Computed values

We ran HSE06 hybrid DFT on K3Na3Be4Zn2P6 in C2/m and found that its theoretical E_gap is 2.0 eV.
When Ni4GeP in Pnma is calculated with r2SCAN meta-GGA, the theoretical density is 8.22 g/cm³, the signed distance to the hull of all other phases (positive above) is 20 meV per atom, the crystal binding energy relative to isolated atoms is 4.71 eV/atom and the DOS at EF is 0.40 per eV per atom.
When Pt4Cu3Au12 in R3 is calculated with r2SCAN meta-GGA, the mean atomic volume is 16 Å³/atom.
Experimentally, Be2SiO4 (R-3) has a band gap of 8.5 eV (single crystal, 300 K, estimate from VUV reflection and luminescence excitation spectra). When phenacite (beryllium silicate) is calculated with HSE06 hybrid DFT, the theoretical minimum vertical gap between the valence and conduction bands is 7.95 eV.
When Ac2AlVO6 in I4/mmm is calculated with HSE06 hybrid DFT, the net spin moment is 0.0 μB per atom.
We ran r2SCAN meta-GGA on strontium yttrium niobate in P2_1/c and found that its net spin moment is 0.0 μB per atom.
When KSc3O4 in R-3m is calculated with DFT (PBEsol), the net spin moment is 0.0 μB per atom.
When the (001) Cr3Ir2Au2 surface in I4/mmm is calculated with r2SCAN meta-GGA, the WF is 4.4 eV.